Simulation summary

With PET-MAD-S 1.6 (machine-learned potential), we obtain for mullite-type Al$_4$Bi$_2$O$_9$ (under biaxial strain of +2% in the (001) plane) a cell volume per atom of 12.3 Å³/atom. In experiments on unstrained Al4Bi2O9 (Pbam), the volume is 11.91 Å³/atom (diffraction).
Calculations on cubic LaH$_3$ with PBE yield a cell volume per atom of 10.8 Å³/atom.